Computed values

Formula & Symmetry & System & measured & Theory & Remark & Result \\
\hline
rhombohedral B2Al3P3Sb2 & R3m & - & - & HSE06 & - & cell volume per atom 19.8 Å³ per atom \\
AgZn2AlS4 & I-42m & - & - & r²SCAN+D3(BJ) & - & ⟨ε∞⟩ 5.422; directionally averaged long-wavelength refractive index 2.329; optical anisotropy Δn (ne − no) -0.032 \\
trigonal ZrPtS2Se2 & P-3m1 & - & - & r²SCAN+D3(BJ) & - & lowest optical-branch frequency at the BZ center (negative for an imaginary mode) 27.98 cm^-1 \\
trigonal KLiZnO2 & P3m1 & - & - & DD-r²SCANH & - & calculated bandgap energy 4.73 eV \\
spinel CdIn2O4 & Fd-3m & -0.5% uniaxial strain along [001] & unstrained CdIn2O4 (spinel, Fd-3m): density 6.92 g/cm³ (powder) & HSE06 & - & calculated density 6.957 g cm⁻³; mean nearest-neighbor separation 2.181 Å; minimum distance from Cd to its nearest neighbors 2.200 Å; largest Cd–ligand distance in the first coordination shell 2.200 Å; average strain perpendicular to the loading direction 0.197 % \\
hexagonal rubidium dichloroiodate & P6_3/mmc & - & - & PBEsol & - & me* 0.96 mₑ \\
NiAuIn & Imma & - & - & r2SCAN & - & enthalpy of formation -0.16 eV atom⁻¹ \\
trigonal zinc(II) oxide & P3m1 & - & ZnO (P63mc): volume 11.80 Å³/atom (diffraction) & r2SCAN & - & cell volume per atom 11.8 Å³ per atom \\
orthorhombic Na4Au2PBi & Amm2 & - & - & PBEsol+D3(BJ)-ATM+SOC & - & enthalpy of formation -0.37 eV atom⁻¹ \\
ZrTaAlC & P63mc & on the lattice of TiTaAlC & - & r2SCAN & - & ρ(300 K) 13.4 micro-ohm cm \\
monoclinic Cs2SrSn2Se2S2 & C2/m & - & - & PBEsol & doubtful & ⟨ε∞⟩ 6.914; directionally averaged long-wavelength refractive index 2.629 \\
trigonal Al2NP & P3m1 & - & - & GAM & - & bulk modulus B 107 GPa \\
trigonal MgHgBe2Te4 & P3m1 & in the unit cell of CdHgBe2Te4 & - & evGW0@r²SCAN & - & calculated bandgap energy 1.85 eV \\
monoclinic CuIn4Sb & C2/m & - & - & HSE06 & - & calculated bandgap energy 0.00 eV \\
trigonal CaSnWO6 & P312 & - & - & r²SCAN+D3(BJ)-ATM & - & enthalpy of formation -2.43 eV atom⁻¹ \\
tetragonal Ti2CuAl5 & P4/mmm & - & - & PET-OMAD-S (machine-learned potential) & - & cell volume per atom 15.3 Å³ per atom \\